Simulation summary

Crystal  Symmetry  Case  expt.  Method  Remark  Volume per atom [Å³ per atom]
Sb₂Te₃ (antimony telluride)  Pnma  -  Sb2Te3 (R-3m): volume 31.97 Å³/atom (302 K, diffraction)  PET-OMAD-S+D3(BJ) (machine-learned potential)  -  29.3
InGaAl₄N₆  Cm  under biaxial strain of -3% in the (010) plane  -  PET-MAD-S 1.6 (machine-learned potential)  -  10.9
InAlN2  I-42d  +3.6% biaxial strain in the (001) plane  -  PBEsol+D3(BJ)  -  12.7
ordered W₀.₅Mo₀.₅S₁.₅Se₀.₅  P3m1  under biaxial strain of -4.5% in the (0001) plane  -  SevenNet-l3i5+D3(BJ) (machine-learned potential)  -  16.8
GeSn₂N₄  P2₁/m  -  -  GGA-PBEsol  -  15.2
Sc₂InBN₄  Cmmm  -  -  PET-OMat-S (machine-learned potential)  -  10.9
ordered Cd₀.₅Hg₀.₅Se  P-4m2  -  -  GGA-PBE  -  30.3
ordered Na₁.₅Li₀.₅ZnS₂  Imm2  at 5 gigapascals  -  DFT-LDA  -  16.7
Sn₃CGe₂  I-4m2  -  -  MACE-MPA-0 (machine-learned potential)  -  24.3
Ni₃NCl₃  Pm-3m  -  -  GGA-PBEsol  -  13.0
Cs₂AuTlI₆  P4/mmm  at 4 gigapascals  -  PET-OMAD-S (machine-learned potential)  -  36.0
GeBi₃SbSe₇  P3m1  -  -  rev-vdW-DF2  -  27.5
Au (gold)  Im-3m  -  Au (Fm-3m): volume 16.96 Å³/atom (diffraction)  DFT-LDA  -  16.7
Pb₄SnSe₅  I4/mmm  under biaxial strain of +2% in the (001) plane  -  GFN1-xTB (tight binding)  -  26.2
Mn₂PBr  P3m1  -  -  DFT-LDA  doubtful: the cell isn't fully relaxed  16.9
beta-Si3N4  P63/m  -  volume 10.40 Å³/atom (295 K, diffraction)  GGA-PBE  -  10.6